Calculated properties

Calculations on PbHgSe<sub>2</sub> in R3m, #160 with PBE+D3(BJ) (remark: without LO-TO splitting) yield a highest zone-center phonon frequency of 169 cm-1.
Calculations on Zn4TeSe3 in P-43m with Stillinger-Weber (force field) (remark: without LO-TO splitting) yield a highest zone-center phonon frequency of 323 cm-1.
Calculations on ordered In<sub>0.5</sub>Al<sub>0.5</sub>P in P-4m2, #115 (+2% biaxial (001) strain at constant perpendicular cell length) with GGA-PBEsol (remark: without LO-TO splitting) yield a highest zone-center phonon frequency of 402 cm-1.
With GGA-PBE, we obtain for Na<sub>2</sub>CdSi in F-43m, #216 (remark: without LO-TO splitting) a highest zone-center phonon frequency of 203 cm-1.
With LDA, we obtain for wurtzite cadmium telluride in P6<sub>3</sub>mc, #186 (remark: without LO-TO splitting) a highest zone-center phonon frequency of 151 cm-1. When CdTe (F-43m) is measured, the highest zone-centre phonon is 141 cm⁻¹ (Raman scattering).
With GGA-PBE, we obtain for La<sub>4</sub>MgOS<sub>6</sub> in P6<sub>3</sub>mc, #186 (remark: without LO-TO splitting) a highest zone-center phonon frequency of 361 cm-1.
Calculations on KLaSi<sub>4</sub> in Pmmm, #47 with PET-OMat-S (machine-learned potential) (remark: without LO-TO splitting) yield a highest zone-center phonon frequency of 453 cm-1.
Calculations on a two-dimensional crystal of phosphorus (P) with GGA-PBEsol (remark: without LO-TO splitting) yield a highest zone-center phonon frequency of 465 cm-1.
Calculations on h-boron nitride (uniaxially strained by -0.8% along [11-20]) with LDA (remark: without LO-TO splitting) yield a highest zone-center phonon frequency of 1445 cm-1. Measurements on unstrained BN (hexagonal, AA' stacking, P63/mmc) find a highest zone-centre phonon of 1366 cm⁻¹ (Raman spectroscopy).
With GGA-PBE, we obtain for a two-dimensional crystal of ordered AlSe<sub>0.5</sub>S<sub>0.5</sub> (remark: without LO-TO splitting) a highest zone-center phonon frequency of 466 cm-1.
With MACE-MPA-0 (machine-learned potential), we obtain for PbTaO<sub>3</sub>Se in Amm2, #38 (remark: without LO-TO splitting) a highest zone-center phonon frequency of 742 cm-1.
With GFN1-xTB (tight binding), we obtain for alpha-gallium(III) oxide (+2% (0001) biaxial strain) (remark: without LO-TO splitting) a highest zone-center phonon frequency of 520 cm-1. Measurements on Ga2O3 (corundum, R-3c) find a highest zone-centre phonon of 686.7 cm⁻¹ (film, Raman scattering).
With GGA-PBEsol, we obtain for ordered Si<sub>0.25</sub>Ge<sub>0.75</sub> in P-6m2, #187 (uniaxially strained by +2% along [1-100]) (remark: without LO-TO splitting) a highest zone-center phonon frequency of 446 cm-1.
With GGA-PBEsol, we obtain for BaPbPBr in Pmm2, #25 (remark: without LO-TO splitting) a highest zone-center phonon frequency of 262 cm-1.
With MACE-MPA-0 (machine-learned potential), we obtain for LuCd in Pm-3m, #221 (lattice fixed to that of SmCd) (remark: without LO-TO splitting) a highest zone-center phonon frequency of 77 cm-1.
Calculations on HfWSi in P3m1, #156 with r²SCAN (remark: without LO-TO splitting) yield a highest zone-center phonon frequency of 435 cm-1.
Calculations on Pb<sub>4</sub>ZnS<sub>2</sub>Te<sub>3</sub> in Cm, #8 with PET-OMat-S (machine-learned potential) (remark: without LO-TO splitting) yield a highest zone-center phonon frequency of 222 cm-1.
With GGA-PBE, we obtain for alpha-titanium in P6<sub>3</sub>/mmc, #194 (remark: without LO-TO splitting) a highest zone-center phonon frequency of 181 cm-1.
Calculations on CrMoB<sub>2</sub> in I-4m2, #119 with MACE-MPA-0 (machine-learned potential) (remark: without LO-TO splitting) yield a highest zone-center phonon frequency of 726 cm-1.
Calculations on Mg2CdZnS4 in P3m1 with PET-OMAD-S+D3(BJ) (machine-learned potential) (remark: without LO-TO splitting) yield a highest zone-center phonon frequency of 385 cm-1.
With MACE-MPA-0 (machine-learned potential), we obtain for a two-dimensional crystal of magnesium iodide (MgI<sub>2</sub>) (-0.8% in-plane uniaxial strain perpendicular to the shortest lattice vector) (remark: without LO-TO splitting) a highest zone-center phonon frequency of 296 cm-1.
With PBE+D3(BJ), we obtain for HfSSe in P-3m1, #164 (remark: without LO-TO splitting) a highest zone-center phonon frequency of 318 cm-1.
Calculations on Ni<sub>5</sub>AgSn<sub>2</sub> in Amm2, #38 with PET-OMat-S (machine-learned potential) (remark: without LO-TO splitting) yield a highest zone-center phonon frequency of 242 cm-1.
With r²SCAN, we obtain for ordered Ge<sub>0.5</sub>Si<sub>0.5</sub>O<sub>2</sub> in P2, #3 (-1.5% uniaxial deformation along [001], cell otherwise fixed) (remark: without LO-TO splitting) a highest zone-center phonon frequency of 1118 cm-1.